Computed values

1. monoclinic ordered Sn0.5Ge0.25Si0.25 (No. 5): HSE06 calculated minimum direct energy gap 0.600 eV
2. tetragonal KLi2PS4 (No. 121): HSE06 calculated minimum direct energy gap 3.594 eV, G_Hill 17.37 GPa, E_VRH 43.72 GPa, elastic modulus C11 58.48 GPa, elastic modulus C12 26.10 GPa, elastic modulus C13 19.12 GPa
3. hexagonal SnTe (No. 194): HSE06 calculated minimum direct energy gap 0.669 eV [lab value: SnTe (Fm-3m): band gap = 0.2 eV]
4. β-cristobalite SiO2 (No. 122), +3% biaxial strain parallel to (110): evGW@r2SCAN calculated minimum direct energy gap 9.856 eV [lab value: unstrained SiO2 (P42/mnm): optical gap = 8.75 eV (single crystal, 290 K, optical absorption threshold)]
5. NBrCl (P-1), +0.8% biaxial strain in the (100) plane: evGW@r2SCAN calculated minimum direct energy gap 5.534 eV
6. In3AlPAs3 (R3m): r2SCAN+D4 calculated minimum direct energy gap 0.805 eV
7. Li2NaTaS4 (P-42m), +1.5% biaxial strain in the (001) plane: LDA calculated minimum direct energy gap 3.194 eV
8. tetragonal NaYW2O8 (No. 82): PBEsol calculated minimum direct energy gap 3.870 eV
9. Ag2ScInS4 (I-4), +1.2% shear strain between [001] and [100]: PBEsol0+SOC calculated minimum direct energy gap 3.252 eV
10. trigonal Si3Ge2Sn (No. 156), uniaxially strained by -0.8% along [0001]: HSE06 calculated minimum direct energy gap 0.580 eV, strain energy 0.732 meV per atom, uniaxial stress (+ tensile, − compressive) -1.301 GPa
11. BiAlF6 (R-3), on the lattice of BiGaF6: r2SCAN calculated minimum direct energy gap 6.296 eV
12. rhombohedral ordered MgS0.25Te0.75 (No. 160): optPBE-vdW calculated minimum direct energy gap 1.819 eV